Simulation summary

LaOs2B2 (Fddd, #70), C on the B site, on 1 of 12 sublattice sites
functional: HSE12s
density of states within about 0.4 eV of the Fermi energy: 0.278 states/eV per atom

BaZrN2 (P4/nmm, #129), (100) slab, film 10.3 angstroms in thickness
functional: HLE17
conduction band minimum below the vacuum level: 1.66 eV

w-BN (P63mc), Cr substituting for B, 1 in 24
functional: DFT (LDA)
total magnetization of the cell: 3 μ_B
largest single-site spin moment (m_max): 2.427 μ_B

Fe5B2Si (Fmmm, #69)
functional: optB88-vdW
density of states within about 0.4 eV of the Fermi energy: 0.947 states/eV per atom
degree of spin polarisation around EF: -40.23 %
largest single-site spin moment (m_max): 1.798 μ_B

Rb2Cu2TiS4 (P42/mcm, #132)
functional: HISS
calculated max. energy gap near EF: 2.949 eV
calculated highest occupied to lowest unoccupied eigenvalue gap: 2.949 eV
observed: band gap = 2.19 eV (optical absorption)

stannite Cu2HgSnSe4, Te on the Se site, on 1 of 16 sublattice sites
functional: DFT (r2SCAN)
unit-cell edge length a: 5.894 Å
c-axis lattice parameter: 11.53 Å
average bond length at the dopant site (4 nearest neighbors): 2.663 Å
ΔV_atom/V_atom: 1.351 %

Cs4Mg2SnSi (Amm2, #38)
functional: BEEF-vdW
polycrystalline shear modulus in the Voigt-Reuss-Hill approximation: 4.29 GPa
VRH Young's modulus: 11.24 GPa
ω_max(Γ) of the simulation cell: 332.0 cm^-1
mixing energy relative to Cs2MgSi and Cs2MgSn in the Cmcm structure: 0.451 meV atom⁻¹
Poisson's ratio (Hill): 0.310
longitudinal acoustic velocity (polycrystalline average): 2.215 km s⁻¹

TiZn2 Laves phase, (10-10) slab, film 4.3 angstroms in thickness
functional: hybrid DFT (HSE06)
remark: doubtful
work function Φ: 4.01 eV

CaNiPN (P4/nmm, #129)
functional: PET-OMat-S (machine-learned potential)
C44: 72.86 GPa
Poisson's ratio (Hill): 0.267
longitudinal acoustic velocity (polycrystalline average): 7.013 km s⁻¹
S-wave velocity of the polycrystalline material: 3.957 km s⁻¹
Debye temperature ΘD from the average sound velocity: 547.4 K

Au2In2BiSb (P-4m2, #115)
functional: LAK
density of states within about 0.4 eV of the Fermi energy: 0.325 states/eV per atom

NbAu2 (P6/mmm, #191), vanadium on the Nb site, on 1 of 9 sublattice sites
functional: PBEsol+SOC
density of states within about 0.4 eV of the Fermi energy: 0.453 states/eV per atom
largest single-site spin moment (m_max): 1.260 μ_B
magnitude of the largest atomic orbital magnetic moment: 0.012 μ_B

Tl2MnGeCl6 (R-3, #148), (10-10) slab, film 8.3 angstroms in thickness
functional: DFT-PBEsol
remark: not the ground state
γ_surf: 0.12 J m⁻²

SrV2O6 (C2/m, #12)
functional: DFT-PBEsol
incompressibility: 69 GPa

La3YNi4O10 (Pm, #6)
functional: hybrid DFT (HSE06)
calculated energy band gap: 3.33 eV

Cd6ZnS4Se3 (R3m, #160), As on the S site (site 3 of 4), on 1 of 12 sublattice sites
functional: vdW-DF3-opt1
calculated max. energy gap near EF: 0.332 eV
calculated highest occupied to lowest unoccupied eigenvalue gap: 0.000 eV

NpOSe (P4/nmm, #129), S on the Se site, on 1 of 8 sublattice sites
functional: PBEsol+U
remark: doubtful
density of states within about 0.4 eV of the Fermi energy: 0.376 states/eV per atom
degree of spin polarisation around EF: 41.93 %